First-principles data

Task: estimate the PBEsol result for NTa in P6_3/mmc.
Answer: cell volume per atom 10.5 Å³/atom
Measurements on it find a volume of 9.89 Å³/atom (diffraction).

Q: What does vdW-DF-cx give for ordered CsYHgSe1.5S1.5 in Cm?
A: The cell volume per atom is 29.3 Å³/atom.

Task: estimate the r²SCAN result for ordered PbCd1.5Hg0.5SeTe2 in Cm.
Answer: cell volume per atom 33.4 Å³/atom

Q: What does LDA give for MgPb in P4/mmm?
A: The cell volume per atom is 24.6 Å³/atom.

Q: What does PBEsol give for CdSb in Pbca?
A: The cell volume per atom is 28.4 Å³/atom.
When it is measured, the volume is 28.46 Å³/atom (diffraction).

Task: estimate the MACE-MPA-0+D3(BJ) (machine-learned potential) result for YNbO4 in I-4m2.
Answer: cell volume per atom 15.1 Å³/atom
As measured, YNbO4 (C2/c) has a volume of 12.36 Å³/atom (diffraction).

Task: estimate the r²SCAN result for ordered Cd0.75Zn0.25Te0.75Se0.25 in Amm2.
Answer: cell volume per atom 31.9 Å³/atom

Q: What does PBEsol give for HfNbC2 in P4/mmm?
A: The cell volume per atom is 11.6 Å³/atom.

Task: estimate the PET-OMAD-S (machine-learned potential) result for ordered Zr0.25Ti1.75N in Amm2.
Answer: cell volume per atom 12.5 Å³/atom

Task: estimate the r²SCAN result for ordered Sr0.75Ca0.25Pb3 in Im-3m.
Answer: cell volume per atom 31.1 Å³/atom

Task: estimate the LDA result for Pb2Cd2Se3S in I4/mmm.
Answer: cell volume per atom 23.9 Å³/atom

Q: What does PET-OMAD-S (machine-learned potential) give for Cu2Sb2Sr in P4/nmm?
A: The cell volume per atom is 21.7 Å³/atom.

Q: What does PET-MAD-S 1.6 (machine-learned potential) give for C2MoSi in P6_3mc?
A: The cell volume per atom is 11.5 Å³/atom.

Q: What does PBEsol give for B2Te5 in I4/m?
A: The cell volume per atom is 25.4 Å³/atom.

Q: What does PBEsol give for O5SY4 in P2_12_12?
A: The cell volume per atom is 15.3 Å³/atom.

Q: What does rev-vdW-DF2 give for beta-H2NiO2?
A: The cell volume per atom is 7.6 Å³/atom.
When H2NiO2 (P-3m1) is measured, the volume is 7.80 Å³/atom (293 K, diffraction).

Task: estimate the PET-MAD-S 1.6+D3(BJ) (machine-learned potential) result for PtS4Sn in C2/m.
Answer: cell volume per atom 20.8 Å³/atom

Task: estimate the PBE result for Ag3CdMg2 in P-3m1.
Answer: cell volume per atom 18.8 Å³/atom

Q: What does SevenNet-0 (machine-learned potential) give for NaI3O8 in P-4?
A: The cell volume per atom is 17.3 Å³/atom.

Q: What does PET-OMat-S (machine-learned potential) give for ZrTiN2 in C2/m?
A: The cell volume per atom is 11.0 Å³/atom.

Q: What does PBEsol give for HfTiSi4 in P2/c?
A: The cell volume per atom is 14.8 Å³/atom.

Task: estimate the rVV10 result for ordered ThSe1.5S1.5 in Pm.
Answer: cell volume per atom 28.1 Å³/atom

Task: estimate the MACE-MPA-0+D3(BJ) (machine-learned potential) result for ordered Ge0.75Si0.25O2 in Pmmm.
Answer: cell volume per atom 9.1 Å³/atom

Q: What does LDA give for Cu in Fm-3m?
A: The cell volume per atom is 11.0 Å³/atom.
As measured, it has a volume of 11.83 Å³/atom (diffraction).